LiUO2(PO4)·4H2O (P4/n): theory against experiment

Volume. Experiment gives 10.53 Å³/atom (diffraction). Calculations give 10.11 Å³/atom with r2SCAN+rVV10.